Calculated properties

compound	space group	case	method	remark	result	experiment
CoMnNi6	Pmm2	uniaxially strained by +3% along [001]	DFT-PBE	-	distance from nickel to the furthest atom in its first coordination sphere 2.637 Å; mean transverse normal strain -0.807 %	-
ordered Mg0.25Zn0.75O	Amm2	[010] axis strained by -3.6%, remaining dimensions unchanged	DFT-PBEsol	-	average nearest-neighbour interatomic distance 1.946 Å; shortest O nearest-neighbour distance 1.940 Å; distance from oxygen to the furthest atom in its first coordination sphere 1.962 Å	-
RuSi2	Fm-3m	-	LAK	-	average DOS within approximately ±0.2 eV of the Fermi level 0.686 states/eV per atom; average Fermi velocity 6.186 10⁵ m/s	-
Co3GePd3Si2	P-6	-	DFT-PBE	-	net magnetization 0.24 μ_B/atom	-
Cd2MnRh	Fm-3m	-	DFT (LDA)	-	average DOS within approximately ±0.2 eV of the Fermi level 0.642 states/eV per atom; average Fermi velocity 4.297 10⁵ m/s; near-EF spin polarization -31.57 %; maximum spin magnetic moment on a single atom 3.652 μB	-
N2NbZr	P4/mmm	-	DFT-r2SCAN	-	wavenumber of the lowest-lying optical phonon at the Brillouin zone centre (negative if imaginary) 122.8 cm-1	-
Au2CuSn	P21/m	-	PET-MAD-S 1.6 (machine-learned potential)	-	bulk modulus B0 93 GPa	-
NiAs-type NiSe	-	-	DFT-PBEsol	-	theoretical E_gap 0.00 eV	-
ordered Hf0.5Zr0.5N	P4/mmm	biaxially strained by -0.8% in the (001) plane	DFT-r2SCAN	-	V/N 11.6 A^3/atom	-
CdHg2Te4Zn	Pmm2	-	DFT-PBE	-	bulk modulus B0 36 GPa	-
Nb3Ru4Ti	P4/mmm	biaxially strained by -1.2% in the (001) plane	DFT-PBE	-	a-axis length 6.285 Å; lattice parameter c 3.134 Å; mass per unit volume 9.803 g/cc; average nearest-neighbour interatomic distance 2.684 Å; shortest Nb nearest-neighbour distance 2.720 Å; distance from niobium to the furthest atom in its first coordination sphere 3.143 Å	-
wurtzite GaN	-	biaxially strained by +3.6% in the (0001) plane	DFT-r2SCAN	-	V/N 12.1 A^3/atom	unstrained GaN (P63mc): volume = 11.52 Å³/atom (diffraction)
Si2Ta2Ti3W	Pm	-	DFT-PBEsol	-	V/N 15.6 A^3/atom	-
Se8TaTi3	P-3m1	biaxially strained by +1.2% in the (0001) plane	PBE+D3(BJ)	-	average DOS within approximately ±0.4 eV of the Fermi level 0.382 states/eV per atom; ΔE vs. the undeformed cell 2.363 meV/atom; average of the two in-plane principal stresses (tension taken as positive) 1.724 GPa	-
AlGa2InP4	Cm	biaxially strained by -1% in the (010) plane	DFT-PBE	-	ΔE vs. the undeformed cell 2.315 meV/atom; average of the two in-plane principal stresses (tension taken as positive) -1.609 GPa	-
matlockite (ClFPb)	P4/nmm	-	DFT (LDA)	-	direction-averaged hole mass mh (harmonic mean) 1.654 m0	-
Se2Zr	I41/amd	-	SevenNet-0 (machine-learned potential)	doubtful: it includes the strain energy of another functional's geometry	heat of formation -1.18 eV atom⁻¹	-
MgZn2S2Se	P3m1	+1.5% biaxial strain in the (0001) plane	GW (G0W0@PBEsol)	-	theoretical smallest valence-to-conduction band gap at the same k-point 2.516 eV	-
InScAl4N6	P3m1	-	rVV10	doubtful: it includes the strain energy of another functional's geometry	heat of formation -1.19 eV atom⁻¹	-
AsGaIn3PSb2	Pmm2	uniaxially strained by -3% along [001]	PBEsol0	-	theoretical smallest valence-to-conduction band gap at the same k-point 0.924 eV	-
Ga2S3	Imm2	-	DFT (LDA)	-	wavenumber of the lowest-lying optical phonon at the Brillouin zone centre (negative if imaginary) 79.62 cm-1; mean clamped-ion dielectric constant 6.564; long-wavelength refractive index n∞ averaged over polarisation directions 2.562	Ga2S3 (γ, F-43m): electronic permittivity = 5.8 (298 K, infrared reflectivity)
Ca2ClN	P-3m1	-	SevenNet-0+D3(BJ) (machine-learned potential)	-	bulk modulus B0 60 GPa	-
beta′-AgZn	-	biaxially strained by -0.75% in the (001) plane	DFT-r2SCAN	-	average DOS within approximately ±0.2 eV of the Fermi level 0.235 states/eV per atom; average Fermi velocity 15.26 10⁵ m/s; ΔE vs. the undeformed cell 0.982 meV/atom; average of the two in-plane principal stresses (tension taken as positive) -0.881 GPa	-
IrLi	P-6m2	+2.25% shear, axes [0001] and [11-20]	LDA (VWN)	doubtful	average Fermi velocity 5.089 10⁵ m/s	-
Cs2F6LaLi	Fm-3m	-	SevenNet-0 (machine-learned potential)	-	wavenumber of the lowest-lying optical phonon at the Brillouin zone centre (negative if imaginary) 65.21 cm-1	-
Hg2S4SeZn3	R3m	-	Stillinger-Weber (force field)	-	bulk modulus B0 80 GPa	-
C3PbSn2	P3m1	-	DFT-PBEsol	doubtful	elastic stiffness constant C44 66.89 GPa; Poisson's ratio νH in the Hill approximation 0.234; vL (polycrystal) 5.221 km s⁻¹; aggregate shear-wave velocity VS 3.075 km s⁻¹; θD^el 397.0 K	-
NiP4Si3	I-42m	biaxially strained by +0.75% in the (110) plane	DFT-PBEsol	-	theoretical E_gap 0.25 eV	-
In2LiPd	Fm-3m	-	DFT-PBE	-	elastic stiffness constant C44 47.47 GPa; Poisson's ratio νH in the Hill approximation 0.328	-
1T-HfSe2	P-3m1	biaxially strained by +1.5% in the (0001) plane	DFT (LDA)	without LO-TO splitting	highest optical phonon frequency at Γ 212 cm-1	-
Cr3OSn	P-4m2	-	PET-OMat-S (machine-learned potential)	doubtful	G_VRH 19.89 GPa; isotropic Young's modulus in the Voigt–Reuss–Hill (VRH) scheme 53.73 GPa; elastic stiffness constant C11 73.69 GPa; elastic stiffness constant C12 51.36 GPa; elastic stiffness constant C13 54.97 GPa; elastic stiffness constant C33 69.45 GPa	-
Cd9InMn4	Cmcm	-	DFT-PBE	-	a-axis length 8.402 Å; unit-cell parameter b 14.63 Å; lattice parameter c 9.337 Å	-